Computed values

ordered Mg0.25Cd0.75Te in P-43m, substitutional phosphorus impurity at the tellurium site
functional: r²SCAN+rVV10, against HSE06's band edges
acceptor ionization energy: 0.25 eV
deepest defect level measured from the nearest band edge: 0.25 eV
defect emission peak energy: 1.47 eV
classical barrier for nonradiative carrier capture: 1.96 eV

Zr2O in P312
functional: r2SCAN
volume: 16.0 Å3/atom

SrNi2Si(001) surface in Pmmn
functional: RPBE
RPBE molecular adsorption energy of N2: -0.32 eV

Mn11Pd21 in P4/mmm, neutral Mn vacancy, Mn-rich
functional: r2SCAN
formation energy: 2.17 eV

KLaSiS4(001) surface in P21
functional: r2SCAN
γ_surf: 0.16 J/m2

TlNi3S3 in P63/m
functional: r2SCAN
theoretical density: 6.09 g/cc
decomposition energy ΔEd (compound minus competing phases): 25 meV per atom
atomisation energy per atom: 4.00 eV/atom
N(EF): 0.11 per eV per atom

ZrMo2O8 in P-3m1
functional: r2SCAN
volume: 16.7 Å3/atom
experiment: ZrMo2O8 (C2/c): volume 13.00 Å³/atom (diffraction)

HoInS2 in R-3m
functional: r²SCAN+rVV10
remark: 4f moments left out
net magnetic moment μ: 0.00 μ_B/atom